Computed values

We ran OFR2 on AlFe7 (#225) (cell parameters taken from Ni7Al) and found that its calculated band gap is 0.00 eV.
We ran MACE-MPA-0 (machine-learned potential) on L12 Fe3Ga (uniaxially strained by +0.75% along [111]) and found that its cell volume per atom is 12.3 Å3/atom. When unstrained Fe3Ga (Pm-3m) is measured, the volume is 12.45 Å³/atom (diffraction).
When Se3Te5W2Zr2 (#156) (cell parameters taken from W2Mo2Se3Te5) is calculated with rev-vdW-DF2, the avg. NN distance r_NN is 2.699 Å and the mean distance between the zirconium site and the 6 closest atoms is 2.781 Å.
When Hf6ZnBi2 (P-62m) is calculated with WC, the density of electronic states g(E) within roughly 0.2 eV on either side of the Fermi level is 0.431 states/eV per atom.
We ran LAK on SrLa2RuO6 (R-3) (remark: doubtful) and found that its hole effective mass (harmonic mean over directions) is 4.586 m_0.
When NbTe2 (niobium ditelluride) (#187) (uniaxially strained by -1% along [1-100]) is calculated with r2SCAN+D3(BJ), the cell parameter a is 3.663 Å, the lattice constant c is 27.20 Å, the density is 7.271 g cm⁻³, the avg. NN distance r_NN is 2.787 Å, the smallest first-neighbour distance of tellurium is 2.781 Å and the longest Te–neighbour distance in the first coordination sphere is 2.802 Å. Experimentally, unstrained NbTe2 (hexagonal) has a density of 7.6 g/cm³ (298 K).
When D024 Ni3Ti is calculated with r²SCAN, the cell volume per atom is 11.4 Å3/atom. Experimentally, it has a volume of 11.67 Å³/atom (diffraction).
We ran r²SCAN on C2Sc3 (#166) (under 15 GPa pressure) and found that its relative volume change is -14.04 %.
We ran mBEEF on Ge3SnSe2Te2 (P4mm) (+1.6% uniaxial strain along [110]) and found that its strain energy is 3.121 meV per atom and its σ (uniaxial, tension positive) is 2.065 GPa.
When C4H3FeO4P (Cc) is calculated with rev-vdW-DF2 (remark: doubtful), the effective mass of electrons is 3.20 m_0.
We ran M06 on C14H12N2Se4 (#2) (under 2 GPa pressure) and found that its calculated minimum direct energy gap is 1.935 eV.
When NiSi (nickel monosilicide) (#59) is calculated with optPBE-vdW, the density of electronic states g(E) within roughly 0.2 eV on either side of the Fermi level is 0.305 states/eV per atom and the Fermi velocity averaged over the Fermi surface is 5.756 10⁵ m/s.
When FeMg2O6Ru (#146) (R3-ordered, unlike-pair fraction 77%) is calculated with MGGAC (remark: doubtful), the magnetic moment per atom is 0.60 Bohr magnetons per atom.
We ran PBEsol on AuBa4PdSr6 (#47) and found that its density is 3.932 g cm⁻³, its avg. NN distance r_NN is 3.457 Å, its cell parameter a is 4.398 Å, its b lattice parameter is 6.048 Å, its lattice constant c is 21.89 Å and its mean distance between the gold site and the 6 closest atoms is 3.060 Å.
When F6MnZn (#149) is calculated with WC, the effective mass of electrons is 1.95 m_0.
When Al2B2Cr3 (#65) ((001) biaxial strain, ε = +2%) is calculated with PBEsol (remark: not the ground state), the magnetic moment per atom is 0.37 Bohr magnetons per atom.
When HfMgSb2Ti2 (#107) (cell parameters taken from HfMgTi2Bi2) is calculated with SevenNet-0 (machine-learned potential), the C44 is 4.73 GPa, the Poisson's ratio ν_H in the Hill approximation is 0.386, the speed of sound (longitudinal, polycrystalline) is 2.912 km s⁻¹, the transverse sound velocity v_t of the polycrystalline aggregate is 1.257 km s⁻¹ and the θ_D^el is 148.1 K.
We ran r²SCAN on AuCl4K5 (#12) and found that its hole effective mass (harmonic mean over directions) is 2.137 m_0.
We ran HSE06 on CdGeAs2 (cadmium germanium arsenide) (#115) (cell parameters taken from ZnGeAs2) and found that its density of electronic states g(E) within roughly 0.2 eV on either side of the Fermi level is 0.024 states/eV per atom.
When Mn6SnZn (#6) is calculated with MACE-MPA-0 (machine-learned potential) (remark: doubtful), the VRH shear modulus G is 48.67 GPa, the E_VRH is 122.1 GPa, the Poisson's ratio ν_H in the Hill approximation is 0.255, the speed of sound (longitudinal, polycrystalline) is 4.295 km s⁻¹, the transverse sound velocity v_t of the polycrystalline aggregate is 2.465 km s⁻¹ and the θ_D^el is 343.9 K.
We ran PBEsol on FeMnMoZn (#216) ((001) biaxial strain, ε = -1.5%) and found that its M_orb for the most magnetic atomic species is 0.021 Bohr magnetons, its strain energy is 4.391 meV per atom and its average in-plane normal stress (+ tensile, − compressive) is -3.732 GPa.
When Y2Pd3ZnSi4 (P-4m2) is calculated with MACE-MPA-0 (machine-learned potential), the bulk modulus is 120 GPa.
We ran HSE06+D3(BJ) on SiS2 (silicon disulfide) (#12) and found that its calculated minimum direct energy gap is 1.857 eV.
We ran r2SCAN+rVV10+SOC on Cu2Te (copper(I) telluride) (#12) and found that its density of electronic states g(E) within roughly 0.2 eV on either side of the Fermi level is 0.225 states/eV per atom.
We ran BEEF-vdW on Au2CuSn (#160) and found that its E_f is 0.00 eV atom⁻¹.
When CaPtRhSi2 (#119) is calculated with PBEsol, the density of electronic states g(E) within roughly 0.2 eV on either side of the Fermi level is 0.452 states/eV per atom.
When CoGaGeSc2 (#12) is calculated with PBEsol, the density of electronic states g(E) within roughly 0.2 eV on either side of the Fermi level is 0.679 states/eV per atom.
When Ge9Sn (#82) ((001) biaxial strain, ε = -0.8%) is calculated with PBEsol, the cell volume per atom is 23.8 Å3/atom.
When AsBrTe (#156) is calculated with DD-r2SCANH, the calculated band gap is 1.46 eV.
We ran PET-OMat-S (machine-learned potential) on CrMnTi2Zr2 (#63) and found that its VRH shear modulus G is 16.71 GPa, its E_VRH is 47.86 GPa, its Poisson's ratio ν_H in the Hill approximation is 0.432, its speed of sound (longitudinal, polycrystalline) is 4.678 km s⁻¹, its transverse sound velocity v_t of the polycrystalline aggregate is 1.618 km s⁻¹ and its θ_D^el is 214.3 K.
When CoFe3Mn2Pt2 (#38) is calculated with PET-OMat-S (machine-learned potential), the bulk modulus is 154 GPa.
We ran PBEsol on Cd2AsN3 (Cmc21) (remark: doubtful) and found that its hole effective mass (harmonic mean over directions) is 1.028 m_0.